GW (G0W0@HSE06) gives Cd2SeTe (R3m) a theoretical band gap of 1.33 eV. PET-OMat-S (machine-learned potential) predicts that BeCdGe2As4 (I-42m) has an elastic constant C44 of 44.21 GPa, a Poisson's ratio (Hill average) of 0.245, a longitudinal speed of sound in a polycrystal of 4.602 km/s, a transverse speed of sound in a polycrystal of 2.675 km/s and an elastic Debye temperature of 310.1 K. DFT (PBEsol) predicts that rhombohedral Al4InP5 (R3m) (biaxially strained by +1% in the (0001) plane) (remark: without LO-TO splitting) has a top optical phonon of 460 cm-1. DFT (PBEsol) gives hexagonal RhV2C (P63/mmc) (remark: without LO-TO splitting) a top optical phonon of 730 cm-1. PET-MAD-S 1.6+D3(BJ) (machine-learned potential) gives rhombohedral SrRaBr4 (R-3m) a bulk modulus of 28 GPa. GLLB-SC predicts that beta-cristobalite-type GeO2 (I-42d) (+3% biaxial strain in the (001) plane, other dimensions held) has a theoretical smallest direct gap of 6.974 eV. Measurements on unstrained GeO2 (rutile, P42/mnm) find a band gap of 4.68 eV (10 K, optical absorption). HSE06 hybrid DFT predicts that orthorhombic Pd2Co2Sr3BaN2 (Fmmm) (+1% (010) biaxial strain, out-of-plane dimension fixed) has a theoretical band gap of 0.00 eV. r2SCAN+rVV10+SOC gives trigonal Sn2Hf3SSe9 (P3m1) an energy of formation of -1.13 eV/atom. PBE0 predicts that CsCl-type SrTe has a theoretical band gap of 1.72 eV. In the lab, SrTe (Fm-3m) shows a smallest direct gap of 3.6 eV (optical spectroscopy). PET-OMat-S (machine-learned potential) predicts that rhombohedral InNaSe2 (R3m) has an energy of formation of -0.78 eV/atom. DFT (PBEsol) gives tetragonal GaAl2Zr (P4/mmm) (using the ZrZn2Ga cell parameters) a resistivity from phonons at 300 K (in the basal plane) of 11.07 μΩ cm, a resistivity from phonons at 300 K (along c) of 9.803 μΩ cm, an electron-phonon coupling constant λ of 0.452 and an electrons' mean free path at 300 K of 8.916 nm. Stillinger-Weber (force field) gives monoclinic Zn2HgCd3Te6 (Cm) (remark: without LO-TO splitting) a top optical phonon of 262 cm-1. PET-OMAD-S (machine-learned potential) predicts that tetragonal InSc4N5 (I4/m) has an elastic constant C44 of 143.4 GPa, a Poisson's ratio (Hill average) of 0.222, a longitudinal speed of sound in a polycrystal of 8.425 km/s, a transverse speed of sound in a polycrystal of 5.038 km/s and an elastic Debye temperature of 737.1 K. DFT (PBEsol) predicts that monoclinic NbLaSrBaO6 (Cm) has a volume of 15.3 Å³/atom. r2SCAN meta-GGA predicts that monoclinic Al2Li2SeTe3 (C2) has a hole mass (harmonic mean over directions) of 0.523 m_e and a highest zone-centre vibration of the computed cell of 356.7 cm⁻¹. BLYP gives LiTiNO (Pmmn) a volume of 9.7 Å³/atom. DFT (PBEsol) predicts that TiNb2Co (Imm2) (on the lattice of TiMo2Co) (remark: without LO-TO splitting) has a top optical phonon of 320 cm-1. HSE12 gives tetragonal Al3AgCu2 (P4/mmm) a density of states within about 0.2 eV of the Fermi level of 0.242 states/eV per atom. DFT (PBEsol) predicts that monoclinic Hf2GePtS8 (C2/m) (remark: without LO-TO splitting) has a top optical phonon of 342 cm-1. PET-OMAD-S (machine-learned potential) gives trigonal GaSiCN (P3m1) (remark: without LO-TO splitting) a top optical phonon of 769 cm-1. HSE06 hybrid DFT predicts that trigonal Ni2Pt7 (P-31m) (pressurized to 5 GPa) has a net moment of 0.50 μB/atom. HSE06 hybrid DFT gives tetragonal LiNaSe (P4/nmm) a theoretical band gap of 3.46 eV. MACE-MPA-0 (machine-learned potential) gives cubic Co2TiGe (Fm-3m) (using the TiCo2Si cell parameters) (remark: without LO-TO splitting) a top optical phonon of 275 cm-1. rVV10 predicts that monoclinic In4TeSe2S (Pm) has a shear modulus (Hill average) of 12.59 GPa, a Young's modulus (Hill average) of 32.50 GPa and a Poisson's ratio (Hill average) of 0.291.